Calculated properties

| Compound | Symmetry | Functional | E_f [eV atom⁻¹] | lab value |
|---|---|---|---|---|
| Cs2CaCd2S4 | C2/m | BEEF-vdW | -1.25 | - |
| Y4Se3SCl4 | Fmm2 | r²SCAN+D3(BJ) | -2.47 | - |
| Ca3GeO | Imma | HSE06 | -1.60 | - |
| Mg2ZnSeTe2 | I-4m2 | PET-MAD-S 1.6 (machine-learned potential) | -1.03 | - |
| SnTiSSe3 | P3m1 | rVV10 | -0.71 | - |
| WO3 | Pbcm | HSE06 | -2.12 | WO3 (P21/c): formation enthalpy -842.9 kJ/mol |
| TaZr2TiN4 | Pmm2 | SevenNet-l3i5 (machine-learned potential) | -1.54 | - |
| Lu4N2TeSSe | Cm | PBEsol | -1.74 | - |